Computed values

Calculations on Ba2LaNbO6 (I4/m) (+1.6% uniaxial strain along [100], other dimensions held) with PBEsol yield a lowest optical phonon at the zone centre (negative if imaginary) of -68.10 cm⁻¹.
Calculations on In₅N₂PSb₂ (Cm) with r²SCAN yield a density of 6.091 g/cm³, a mean distance to the nearest neighbour of 2.380 Å, a lattice constant a of 13.52 Å, a lattice constant b of 4.064 Å, a lattice constant c of 10.04 Å and a β of the conventional cell of 120.0 °.
With r2SCAN+rVV10, we obtain for IrPdSi₂ (Pmc2₁) a density of states within about 0.2 eV of the Fermi level of 0.195 states/eV per atom.
In the lab, Al0.5In0.5N (alloy, wurtzite, P63mc) shows an optical gap of 2.56 eV (film, sputtered on sapphire, degenerate n-type 10^20-10^21 cm-3, Burstein-Moss shifted). Calculations on InAlN2 (P3m1) (+0.8% uniaxial strain along [1-100]) with DD-r2SCANH yield a theoretical band gap of 2.39 eV.
Calculations on Ba₂MgInAu₄Zn₄ (C2/m) with MACE-MPA-0 (machine-learned potential) yield an energy of formation of -0.47 eV per atom.
Experimentally, unstrained SrMoO4 (I41/a) has a volume of 14.71 Å³/atom (diffraction). Calculations on scheelite-type strontium molybdate (I4₁/a) ((001) in-plane biaxial strain of +0.75%) with r²SCAN yield a volume of 14.7 Å³ per atom.
Calculations on YScAlN₃ (P3m1) with PET-OMAD-S (machine-learned potential) (remark: without LO-TO splitting) yield a top optical phonon of 675 cm⁻¹.
With HSE06, we obtain for Li₂BeSnS₄ (I-4) a theoretical band gap of 3.70 eV.
Calculations on Pd₃Pt (I4/mmm) (constrained to the Rh₃Pt lattice) with r2SCAN+SOC yield a density of states within about 0.2 eV of the Fermi level of 1.628 states/eV per atom and a mean Fermi velocity of 2.694 10⁵ m/s.
With LDA, we obtain for Sb₂Te₅ (C2/m) a volume of 34.5 Å³ per atom.
Calculations on V₂PtGa (P4/mmm) with PBEsol yield an elastic constant C13 of 176.2 GPa, an elastic constant C33 of 291.3 GPa, an elastic constant C44 of 102.4 GPa, a Drude plasma energy (mean over directions) of 5.173 eV, a Drude plasma energy (in the basal plane) of 5.655 eV and a Drude plasma energy (along c) of 4.038 eV.
Calculations on PdCu₂ (C2/m) (external pressure of 2 GPa) with HSE06 yield a density of states within about 0.2 eV of the Fermi level of 0.209 states/eV per atom.
With PBEsol, we obtain for La₆As₂SbBi₂P (C2/m) a volume of 31.1 Å³ per atom.
With HISS+SOC, we obtain for BaAuZn2Ga (Imm2) (at 2 GPa) a density of states within about 0.2 eV of the Fermi level of 0.370 states/eV per atom.
With PBEsol, we obtain for Ca₂Pt₃Si (R-3m) an elastic constant C33 of 237.0 GPa, an elastic constant C44 of 35.60 GPa, a Poisson's ratio (Hill average) of 0.314, a longitudinal speed of sound in a polycrystal of 4.450 km/s, a transverse speed of sound in a polycrystal of 2.317 km/s and an elastic Debye temperature of 296.8 K.
Calculations on Cs2SrCaBr6 (Fm-3m) with r²SCAN yield a volume of 39.7 Å³ per atom.